r2SCAN+D3(BJ) run on C20H16Br2 (P-1), (001) plane strained biaxially by -0.8% finished: average volume per atom = 10.1 A^3/atom; vs measured: unstrained C20H16Br2 (P-1): volume 10.60 Å³/atom (133 K, diffraction)